MACE-MPA-0 (machine-learned potential) predicts that CsRbKCrF6 in F-43m has a shear modulus (Hill average) of 12.11 GPa, a Young's modulus (Hill average) of 31.53 GPa, a highest zone-centre vibration of the computed cell of 490.0 cm⁻¹, a Poisson's ratio (Hill average) of 0.302, a longitudinal speed of sound in a polycrystal of 3.413 km/s and a transverse speed of sound in a polycrystal of 1.819 km/s. In experiments on Co2MnGa (Fm-3m), the saturation moment per atom is 1.012 μB (L21 full Heusler (Cu2MnAl type), magnetometry). PBE gives Heusler Co2MnGa a net magnetic moment of 1.0 μB per atom. PBEsol+D3(BJ) predicts that a nanosheet of aluminium oxyfluoride (AlOF) in Pmmn (layer count 1) has an electron affinity of 2.3 eV. r2SCAN gives Hf5AlN8 in I-4m2 (dopants on mutually distant sites) a largest spin moment on one atom of 0.059 μB. SevenNet-l3i5+D3(BJ) (machine-learned potential) gives a neutral Ga_i center in gallium(III) phosphide (GaP) (32-site supercell, μ_P at the P-rich limit) a formation energy of 3.3 eV. PBEsol gives the (100) surface of Zr5CN4 in C2/m (thickness t = 14.0 Å) a work function of 3.7 eV. LDA gives the (11-20) surface of Ga2AlAs3 in P3m1 (8.1 Å film) an electron affinity of 4.1 eV. PBEsol gives Au substituting for Pd (8-fold site) in SrZrPd2Sb2 in R3m (7.14% Au) a lattice constant a of 4.548 Å, a lattice constant c of 23.95 Å, a mean distance from the doped site to its 8 nearest neighbours of 2.861 Å and a change in volume per atom of 0.729 %. LDA gives the (010) surface of marcasite iron(II) disulfide in Pnnm (thickness t = 13.5 Å) (remark: doubtful: it includes the strain energy of another functional's geometry) a surface energy of 1.7 J/m². PBE gives a neutral Sb vacancy in half-Heusler ScNiSb in F-43m (48-atom cell, from the pure elements) (remark: doubtful: it includes the strain energy of another functional's geometry) a formation energy of 4.8 eV. HSE06@PBE gives a C_N center in AlBN2 in P-4m2 (site fraction 1/16) a calculated gap between filled and empty levels of 1.815 eV, a net spin moment of the cell of 1 μB and a largest spin moment on one atom of 0.208 μB. r2SCAN gives ScGaGeSiO7 in P1 a formation energy of -2.7 eV per atom. LDA predicts that the (11-20) surface of ilmenite-type ZnGeO3 in R-3 (10.1 Å film) has an ionization potential of 7.5 eV. SevenNet-0 (machine-learned potential) predicts that SnAlInGeO6 in R3 has an elastic constant C44 of 33.16 GPa, a highest zone-centre vibration of the computed cell of 611.1 cm⁻¹, an energy of mixing from SnIn2GeO6 and SnAl2GeO6 in the R3 structure of -20.50 meV/atom, a Poisson's ratio (Hill average) of 0.351, a longitudinal speed of sound in a polycrystal of 5.540 km/s and a transverse speed of sound in a polycrystal of 2.658 km/s. r2SCAN+D3(BJ)-ATM predicts that K4IrO4 in I4/m has a largest spin moment on one atom of 1.171 μB. In the lab, In0.75Ga0.25As (alloy, F-43m) shows a band gap of 0.57 eV (12 K, band-to-band photoluminescence peak). r2SCAN predicts that In3GaAs4 in P3m1 has a calculated band gap of 0.0 eV. PBE+D3(BJ) predicts that a sheet of InPN2 in P3m1 (4 layers) (remark: doubtful) has a cleavage energy of 0.4 J/m². GFN1-xTB (tight binding) predicts that AlGa3P2As2 in R3m (remark: doubtful: the cell and its end members may not have kept one structure) has an energy of mixing from Al2PAs and Ga2PAs in the R3m structure of -17.54 meV/atom. PBE gives the (010) surface of TeO2 in P212121 (7.4 Å film) (remark: doubtful: it includes the strain energy of another functional's geometry) a surface energy of 0.4 J/m². PBE gives a (10-10)-oriented film of molybdenum monocarbide (MoC) (around 10 angstroms thick, outermost carbon swapped out for phosphorus) a density of states within about 0.2 eV of the Fermi level of 0.541 states/eV per atom. Experimentally, AlN (F-43m) has a smallest direct gap of 5.93 eV (film, spectroscopic ellipsometry). HSE06@PBE predicts that 3C-aluminum nitride has a calculated smallest direct gap of 5.507 eV. PBE+D3(BJ) predicts that the (001) surface of Cd2P3I in C2/c (thickness t = 11.1 Å) has an electron affinity of 4.8 eV. SevenNet-l3i5 (machine-learned potential) gives Zn2Ge2AsP3 in C2 a shear modulus (Hill average) of 28.29 GPa, a Young's modulus (Hill average) of 74.70 GPa, a highest zone-centre vibration of the computed cell of 328.3 cm⁻¹, an energy of mixing from ZnGeP2 and ZnGeAs2 in the I-42d structure of -1.258 meV/atom, a Poisson's ratio (Hill average) of 0.320 and a longitudinal speed of sound in a polycrystal of 4.964 km/s. LDA predicts that NaBaIn2GaP4 in P-42m (remark: doubtful) has a density of states within about 0.4 eV of the Fermi level of 0.131 states/eV per atom.